DFT results

According to r²SCAN+D3(BJ), W₃MoS₂Se₄Te₂ in P3m1 has a lattice constant a of 3.318 Å, a lattice constant c of 26.37 Å, a density of 8.470 g/cm³ and a mean distance to the nearest neighbour of 2.549 Å.
At the r2SCAN level, Mg₂ZnCdO₄ in C2/m shows a lattice constant a of 10.26 Å, a lattice constant b of 3.072 Å, a lattice constant c of 5.363 Å, a density of 5.791 g/cm³ and a mean distance to the nearest neighbour of 2.114 Å.
According to r2SCAN, Ca4Se3 in R-3m has a lattice constant a of 4.159 Å, a lattice constant c of 40.82 Å, a density of 3.236 g/cm³, a mean distance to the nearest neighbour of 2.956 Å, a shortest distance from Se to its first shell of neighbours of 2.954 Å and a longest distance from Se to its first shell of neighbours of 2.966 Å.
At the r2SCAN level, BaTi₂O₅ in Pnma shows a lattice constant a of 10.28 Å, a lattice constant b of 3.925 Å, a lattice constant c of 10.93 Å, a density of 4.716 g/cm³, a mean distance to the nearest neighbour of 1.944 Å and a shortest distance from Ba to its first shell of neighbours of 2.722 Å. As measured, it has a = 10.238, b = 3.927, c = 10.928 Å (diffraction, on the paper's own axes). As measured, BaTi2O5 (monoclinic, C2) has a density of 5.2 g/cm³ (single crystal).
According to r2SCAN, anticotunnite Mg₂Si (uniaxial [001] strain of +0.8%) has a lattice constant a of 6.987 Å, a lattice constant b of 4.173 Å, a lattice constant c of 8.044 Å, a density of 2.172 g/cm³, a mean distance to the nearest neighbour of 2.695 Å and a shortest distance from Si to its first shell of neighbours of 2.643 Å. In the lab, unstrained Mg2Si (cubic, Fm-3m) shows a density of 1.94 g/cm³ (298 K).
At the PBEsol level, NpSi₃ in P4/mmm shows a lattice constant a of 3.980 Å, a lattice constant c of 3.929 Å, a density of 8.573 g/cm³ and a mean distance to the nearest neighbour of 2.796 Å.
According to r2SCAN, Ca₂MgPt₄Ge₃ in P4̄m2 has a lattice constant a of 4.208 Å, a lattice constant c of 10.68 Å, a density of 9.681 g/cm³ and a mean distance to the nearest neighbour of 2.637 Å.
According to r2SCAN, WPd₇Pt in Imm2 has a lattice constant a of 3.930 Å, a lattice constant b of 8.272 Å, a lattice constant c of 8.284 Å, a density of 13.86 g/cm³ and a mean distance to the nearest neighbour of 2.689 Å.
At the PBEsol level, FeCo5Pd in R3m shows a lattice constant a of 2.530 Å, a lattice constant c of 42.70 Å, a density of 9.620 g/cm³, a mean distance to the nearest neighbour of 2.452 Å, a shortest distance from Co to its first shell of neighbours of 2.420 Å and a longest distance from Co to its first shell of neighbours of 2.635 Å.
According to r²SCAN+D3(BJ), TiSn₂TaSe₃S₅ in Pm has a lattice constant a of 5.958 Å, a lattice constant b of 3.573 Å, a lattice constant c of 12.94 Å, a density of 5.205 g/cm³, a mean distance to the nearest neighbour of 2.506 Å and a β of the conventional cell of 90.28 °.
At the r2SCAN level, Hg4Se3Te in R3m (+2% biaxial strain in the (0001) plane) shows a lattice constant a of 4.538 Å, a lattice constant c of 42.84 Å, a density of 7.608 g/cm³, a mean distance to the nearest neighbour of 2.710 Å, a shortest distance from Hg to its first shell of neighbours of 2.676 Å and a longest distance from Hg to its first shell of neighbours of 2.849 Å.
According to HSE06+D3, C₃₈H₂₂ in P2₁/c has a lattice constant a of 11.78 Å, a lattice constant b of 5.894 Å, a lattice constant c of 18.32 Å, a density of 1.258 g/cm³, a mean distance to the nearest neighbour of 1.156 Å and a β of the conventional cell of 96.42 °. Experimentally, it has a = 11.787, b = 5.957, c = 18.334 Å (single crystal, 173 K, single-crystal X-ray diffraction, on the paper's own axes).
According to r²SCAN+D3(BJ), WSnS₂Se₂ in R3m has a lattice constant a of 3.447 Å, a lattice constant c of 37.76 Å, a density of 6.729 g/cm³, a mean distance to the nearest neighbour of 2.545 Å, a shortest distance from Sn to its first shell of neighbours of 2.553 Å and a longest distance from Sn to its first shell of neighbours of 2.660 Å.
According to r2SCAN, BaZnPb₂ in I4/mmm (uniaxial [110] strain of +1.5%) has a lattice constant a of 5.228 Å, a lattice constant c of 17.70 Å, a density of 8.473 g/cm³, a mean distance to the nearest neighbour of 3.307 Å, a shortest distance from Ba to its first shell of neighbours of 3.280 Å and a longest distance from Ba to its first shell of neighbours of 3.801 Å.
At the r2SCAN level, Pb3SiO in Pm-3m shows a lattice constant a of 4.964 Å, a density of 9.035 g/cm³ and a mean distance to the nearest neighbour of 2.688 Å.
At the HSE06 level, Ir₄Bi₄TeS₃ in R3 shows a lattice constant a of 8.913 Å, a lattice constant c of 10.67 Å, a density of 12.41 g/cm³ and a mean distance to the nearest neighbour of 2.539 Å.